K3PdAs (space group Cmcm) was studied in PBE, where its formation energy per atom equals -0.3 eV per atom.

Gd2ZnTiO6 (space group P21/c) was studied in PBE, where its calculated band gap E$_g$ equals 3.0 eV. Experimentally, it has a band gap of 3.8 eV (powder, diffuse reflectance).

Within r²SCAN+U, PdCoRb$_2$F$_6$ (space group Fm$\bar{3}$m, No. 225) is found to have a largest atomic magnetic moment of 2.58 μ_B, a magnetization of 0.08 T and an energy of the lowest non-ferromagnetic order relative to the ferromagnetic state of -143 meV per magnetic atom.

Within r²SCAN+rVV10, LiSbO$_2$ (space group C2/c, No. 15) is found to have a formation energy per atom of -1.7 eV per atom.

Within PBE, WTm$_2$O$_6$ (space group P312, No. 149) (remark: 4f moments left out) is found to have a magnetization M of 0.0 μ_B/atom.

BiCuP2Se6 (space group P-31c) was studied in r²SCAN+rVV10, where its ρ$_{calc}$ equals 5.45 g/cm3, its formation energy ΔE$_{cp}$ relative to the most competing phases equals 18 meV per atom and its cohesive energy equals 3.21 eV per atom.

Within HSE06+D3, PtBi$_2$O$_2$Se$_2$ (space group Immm, No. 71) is found to have a V/N of 19 Å3/atom.

half-Heusler BiPtGd was studied in r²SCAN+rVV10, where its V/N equals 25 Å3/atom.

Within r²SCAN, InPt$_2$Gd$_2$ (space group P4/mbm, No. 127) is found to have a formation energy per atom of -1.1 eV per atom.

Within r²SCAN, VMn$_2$O$_4$ (space group Imma, No. 74) is found to have a magnetization M of 0.0 μ_B/atom.

ximengite (BiPO$_4$) was studied in PBE, where its formation energy per atom equals -1.9 eV per atom. Measurements on BiPO4 (monoclinic, P21/c) find a formation enthalpy of -1173 kJ/mol, or -2.026 eV/atom.

RhAuK$_2$Cl$_6$ (space group Fm$\bar{3}$m, No. 225) was studied in r²SCAN+rVV10, where its V/N equals 24 Å3/atom.

KMnS$_2$O$_8$ (space group C2/m, No. 12) was studied in r²SCAN+U, where its ρ$_{calc}$ equals 2.83 g/cm3.

ZrPd3 (space group R-3m) was studied in r²SCAN, where its magnetization M equals 0.0 μ_B/atom.

NiLi$_2$P$_2$ (space group P2$_1$/c, No. 14) was studied in r²SCAN+rVV10, where its ρ$_{calc}$ equals 3.33 g/cm3, its formation energy ΔE$_{cp}$ relative to the most competing phases equals -22 meV per atom, its cohesive energy equals 3.74 eV per atom and its N(E$_F$) equals 0.06 per eV per atom.

Within r²SCAN, Y$_2$LaGe$_6$ (space group Imma, No. 74) is found to have a formation energy per atom of -0.7 eV per atom.

Nd$_3$HO$_4$ (space group Pmma, No. 51) was studied in r²SCAN (remark: 4f moments left out), where its magnetization M equals 0.0 μ_B/atom.

UGeSe (space group P4/nmm) was studied in r²SCAN, where its ρ$_{calc}$ equals 9.40 g/cm3, its cohesive energy equals 5.02 eV per atom and its N(E$_F$) equals 0.939 per eV per atom. Experiment gives it a density of 9.86 g/cm³ (tetragonal, calculated from X-ray lattice parameters).

Within r²SCAN, Be$_4$ScC$_2$N (space group P$\bar{3}$m1, No. 164) is found to have a ρ$_{calc}$ of 2.95 g/cm3, a cohesive energy of 5.31 eV per atom and a N(E$_F$) of 0.08 per eV per atom.

Within HSEsol, AlK$_2$RbP$_2$ (space group Ibam, No. 72) is found to have a calculated minimum direct band gap of 1.34 eV, a ρ$_{calc}$ of 2.37 g/cm3 and a formation energy ΔE$_{cp}$ relative to the most competing phases of 22 meV per atom.

PtPdCr (space group P4mm, No. 99) was studied in PBE, where its largest atomic magnetic moment equals 2.63 μ_B, its magnetization equals 0.00 T, its absolute spin polarisation at the Fermi level equals 0.0 % and its energy of the lowest non-ferromagnetic order relative to the ferromagnetic state equals -378 meV per magnetic atom.

Within HSE06, InPb$_2$Br$_5$ (space group I4/mcm, No. 140) is found to have a calculated band gap E$_g$ of 3.3 eV.

Within r²SCAN, Ni3SnP6 (space group C2/c) is found to have a magnetization M of 0.0 μ_B/atom.

Within PBEsol, Pb2HgF6 (space group P31c) is found to have a formation energy per atom of -2.0 eV per atom.